Computed values

HSE06@PBE gives AlTaO4 (space group I41md) a computed smallest valence-to-conduction band gap at the same k-point of 4.600 eV.
PBE0@PBE gives a two-dimensional structure of InSe (space group R3m) (3L) a computed smallest valence-to-conduction band gap at the same k-point of 2.007 eV. Experimentally, bulk InSe (rhombohedral, R3m) has a smallest direct gap of 1.35 eV.
HSEsol predicts that InGaAlAs3 (space group Imm2) has a computed smallest valence-to-conduction band gap at the same k-point of 1.242 eV.
PBE predicts that the (100) surface of Zn5S2Se2Te (space group I-4m2) (8.1 Å film) has a computed smallest valence-to-conduction band gap at the same k-point of 1.490 eV.
PBE gives a (1 1 0)-oriented surface of GaP (11.6 Å thick film) a computed smallest valence-to-conduction band gap at the same k-point of 1.749 eV. Measurements on bulk GaP (F-43m) find a smallest direct gap of 2.74 eV.
HSE06 predicts that In5NP3As (space group Imm2) has a computed smallest valence-to-conduction band gap at the same k-point of 0.524 eV.
HSE06@PBE gives a (10-10)-oriented surface of wurtzite CdS (7.1 Å thick film) a computed smallest valence-to-conduction band gap at the same k-point of 2.520 eV. As measured, bulk CdS (P63mc) has a band gap of 2.58 eV (at 1.3 K).
PBEsol+D3 predicts that a two-dimensional structure of ordered MgBr0.5Cl1.5 (space group C2/m) (2L) has a computed smallest valence-to-conduction band gap at the same k-point of 5.343 eV.
HSE06 gives PbSnS2 (space group P21/m) (remark: doubtful: the cells may differ in a second way, such as a distortion that only some of them made, so their differences needn't come from the stated change) a computed smallest valence-to-conduction band gap at the same k-point of 1.295 eV.
HSE06 predicts that a two-dimensional structure of BiInSe2Te (space group R3m) (2L) has a computed smallest valence-to-conduction band gap at the same k-point of 0.815 eV.
PBE predicts that a (0 1 0)-oriented surface of Ga5AlP6 (space group Cm) (11.5 Å thick film) has a computed smallest valence-to-conduction band gap at the same k-point of 1.716 eV.
HSE06@PBE predicts that a (11-20) film of B2NP (about 7 Å thick (on the ordered crystal's own axes), with Sb for the outermost P) has a computed smallest valence-to-conduction band gap at the same k-point of 1.644 eV.
PBE predicts that a (1 1 0)-oriented surface of K4PtNiH4 (space group P4/mmm) (5.7 Å thick film) has a computed smallest valence-to-conduction band gap at the same k-point of 0.362 eV.
HSE03 predicts that Ta2O5 (space group Cmmm) has a computed smallest valence-to-conduction band gap at the same k-point of 3.995 eV. In the lab, Ta2O5 (Amm2) shows a band gap of 4.0 eV (powder, diffuse reflectance).
HSE06+D3(BJ) predicts that a (11-20)-oriented surface of ordered In0.5Ga0.5P0.5As0.5 (space group P3m1) (8.1 Å thick film) has a computed smallest valence-to-conduction band gap at the same k-point of 2.191 eV.
LDA predicts that a two-dimensional structure of ZrSn3Se8 (space group P-3m1) (2L) has a computed smallest valence-to-conduction band gap at the same k-point of 0.226 eV.
HSE06+D3(BJ) gives a two-dimensional structure of ordered Sb2S1.5Se1.5 (space group Pm) (1 ML) a computed smallest valence-to-conduction band gap at the same k-point of 1.758 eV. Experiment gives Sb2S1.5Se1.5 (alloy, Pnma) a band gap of 1.33 eV (nanostructure, optical absorption).
PBE gives the (0001) surface of La2O3 (space group P-3m1) (5.9 Å film) a computed smallest valence-to-conduction band gap at the same k-point of 3.956 eV. In experiments on La2O3 (C-form, Ia-3), the optical gap is 5.6 eV (film, onset of strong absorption, UV absorption edge).
r2SCAN+rVV10 gives a two-dimensional structure of WSSe (space group P-3m1) (1 ML) a computed smallest valence-to-conduction band gap at the same k-point of 1.939 eV. In experiments on WSSe (alloy, P63/mmc), the optical gap is 1.77 eV (1 layer, micro-photoluminescence peak).
r2SCAN+D3(BJ) gives a sheet of delta-GaSe (space group P63mc) (1 layer) a computed smallest valence-to-conduction band gap at the same k-point of 2.653 eV. In the lab, GaSe (P63mc) shows a band gap of 3.0 eV (film, 2 layers, 77 K, scanning tunnelling spectroscopy).
HSE06@PBE predicts that In2O3 (space group Pbcn) has a computed smallest valence-to-conduction band gap at the same k-point of 2.224 eV. In the lab, In2O3 (Ia-3) shows an optical gap of 3.75 eV (direct, undoped).
PBE gives a (1 1 0)-oriented surface of rocksalt PbTe (11.6 Å thick film) a computed smallest valence-to-conduction band gap at the same k-point of 0.525 eV. Experimentally, bulk PbTe (rocksalt, Fm-3m) has a smallest direct gap of 0.32 eV (300 K).
PBE gives a (1 0 0)-oriented surface of MgCd2Zn3O6 (space group C2) (10.1 Å thick film) a computed smallest valence-to-conduction band gap at the same k-point of 1.030 eV.
PBEsol predicts that a (0 0 1)-oriented surface of AgP2 (space group P21/c) (10.7 Å thick film) (remark: doubtful: the gap is so narrow that the bands may be crossed or inverted) has a computed smallest valence-to-conduction band gap at the same k-point of 0.238 eV.
PBE0@PBE predicts that a (1 1 1)-oriented surface of Cs2SnI6 double perovskite (20.9 Å thick film) has a computed smallest valence-to-conduction band gap at the same k-point of 1.827 eV.
PBE+D3(BJ) predicts that a (1 1 0)-oriented surface of NaCl (8.1 Å thick film) has a computed smallest valence-to-conduction band gap at the same k-point of 4.310 eV. Experiment gives bulk NaCl (Fm-3m) a band gap of 9.0 eV.
HSE06@PBE gives the (001) surface of NaZnF3 (space group Pnma) (8.1 Å film) a computed smallest valence-to-conduction band gap at the same k-point of 6.123 eV.
PBE0@PBE gives PbCdSSe (space group R3m) a computed smallest valence-to-conduction band gap at the same k-point of 2.627 eV.
PBE0@PBE predicts that a (0 0 1)-oriented surface of ordered Ge0.4Si0.6 (space group C2/m) (film thickness: 10.6 Å, termination: H) has a computed smallest valence-to-conduction band gap at the same k-point of 2.442 eV.
LDA gives a two-dimensional structure of ordered Zn0.25Cd0.75Se (space group I-42m) (2L) a computed smallest valence-to-conduction band gap at the same k-point of 1.289 eV.
HSEsol gives a (11-20)-oriented surface of InVC2 (space group R3m) (10.2 Å thick film) a computed smallest valence-to-conduction band gap at the same k-point of 1.111 eV.
PBEsol+D3 gives a (10-10)-oriented surface of 2H-AlP (16.7 Å thick film) a computed smallest valence-to-conduction band gap at the same k-point of 1.851 eV. As measured, bulk AlP (cubic, F-43m) has a smallest direct gap of 3.6 eV (4.2 K, at Γ point).